First-principles data

According to SevenNet-l3i5 (machine-learned potential), tetragonal Al1 Nb1 Ru2 (space group P4/mmm) has a shear modulus (Hill average) of 67.95 GPa, a Young's modulus (Hill average) of 187.1 GPa, an elastic constant C11 of 273.9 GPa, an elastic constant C12 of 233.2 GPa, an elastic constant C13 of 220.8 GPa and an elastic constant C33 of 413.8 GPa.
At the PET-OMat-S (machine-learned potential) level, cubic Co2 Si1 (space group Fm-3m) (remark: without LO-TO splitting) shows a highest zone-center phonon frequency of 416 cm⁻¹.
At the GGA-PBE level, a 2D slab of In1 S1 (+1.5% in-plane uniaxial strain perpendicular to the shortest lattice vector, other dimensions fixed) shows an ionization potential of 6.3 eV.
According to vdW-DF-cx, cubic S2 W1 (space group Pa-3) has a formation energy of -0.4 eV per atom. Experimentally, S2 W1 (P63/mmc) has a formation enthalpy of -259.4 kJ/mol (thermochemical tables).
According to r²SCAN, tetragonal Al1 V2 (space group P42/mnm) has a density of states within about 0.4 eV of the Fermi level of 0.879 states/eV per atom.
At the SevenNet-l3i5 (machine-learned potential) level, orthorhombic Au1 H4 K3 O4 (space group Imm2) (remark: without LO-TO splitting) shows a highest zone-center phonon frequency of 3592 cm⁻¹.
At the GGA-PBE level, trigonal Br6 Ca1 La1 Na1 (space group P312) shows a density of 3.618 g/cm³, a mean distance to the nearest neighbour of 2.957 Å, a lattice constant a of 7.406 Å, a lattice constant c of 6.584 Å and a mean distance from the Br site to its 3 nearest neighbours of 2.969 Å.
At the MACE-MPA-0 (machine-learned potential) level, a 2D slab of S1 Se1 W1 (remark: without LO-TO splitting) shows a highest zone-center phonon frequency of 398 cm⁻¹.
At the HSE06@PBE level, monoclinic S1 Se2 Te1 Zn4 (space group Pm) ((010) in-plane biaxial strain of -1.5%) shows a calculated band gap of 1.9 eV.
At the WC level, Ta3C2 (space group P63/mmc) shows a density of states within about 0.2 eV of the Fermi level of 0.577 states/eV per atom.
According to r²SCAN, orthorhombic Si1 Ti1 (space group Cmmm) ((001) in-plane biaxial strain of +2.25%) has a lowest optical phonon at the zone centre (negative if imaginary) of 139.8 cm⁻¹.
According to r²SCAN, hexagonal O3 Re1 (space group P6322) has a formation energy of -1.7 eV per atom. Measurements on O3 Re1 (Pm-3m) find a formation enthalpy of -588.9 kJ/mol (298 K, Barin thermochemical tables).
At the GGA-PBE level, YTaO4 (space group P-4m2) (at 4.5 GPa) shows a calculated smallest direct gap of 2.875 eV. When YTaO4 (C2/c) at ambient pressure is measured, the band gap is 5.0 eV (transmittance).
At the PET-OMat-S (machine-learned potential) level, cubic Al2 Li1 Rh1 (space group Fm-3m) (remark: without LO-TO splitting) shows a highest zone-center phonon frequency of 437 cm⁻¹.
According to SevenNet-l3i5 (machine-learned potential), GaAlO3 (space group R3c) (remark: without LO-TO splitting) has a highest zone-center phonon frequency of 684 cm⁻¹.
At the r²SCAN level, monoclinic Ba1 O6 Sr1 Ti2 (space group Pm) (remark: doubtful) shows a hole mass (harmonic mean over directions) of 1.450 m_e.
According to B3LYP, c-BN ((111) in-plane biaxial strain of -1.5%) has a calculated band gap of 6.6 eV. In the lab, unstrained BN (cubic, F-43m) shows a band gap of 6.4 eV.
At the HSE level, Bi2SbSe3 (space group P3m1) (on the lattice of Bi2SbTe3) shows a calculated band gap of 0.0 eV.
At the LDA level, rhombohedral Ag1 Hf2 Ir1 Sn2 (space group R3m) shows a mean electron effective mass of 0.44 electron masses.
According to SevenNet-0 (machine-learned potential), IrIn2 (space group Fddd) (-1.6% biaxial strain in the (010) plane) has an energy relative to the unstrained cell of 1.682 meV/atom and a mean in-plane stress, positive in tension of -0.834 GPa.
At the r²SCAN level, tetragonal As1 La1 O4 (space group I41/amd) shows a static dielectric constant of 10.
According to GGA-PBEsol, trigonal Ge1 Nb2 (space group P-3m1) has a density of states within about 0.2 eV of the Fermi level of 0.571 states/eV per atom, a mean Fermi velocity of 5.008 10⁵ m/s, a shear modulus (Hill average) of 41.15 GPa, a Young's modulus (Hill average) of 113.7 GPa, an elastic constant C11 of 206.5 GPa and an elastic constant C12 of 115.7 GPa.
According to mBJ, monoclinic Cd1 Mg1 O6 Zn4 (space group P2/m) ((001) in-plane biaxial strain of -0.8%) has a mean electron effective mass of 0.31 electron masses.
According to SevenNet-l3i5 (machine-learned potential), Zr2TaNb2N5 (space group Imm2) (remark: without LO-TO splitting) has a highest zone-center phonon frequency of 522 cm⁻¹.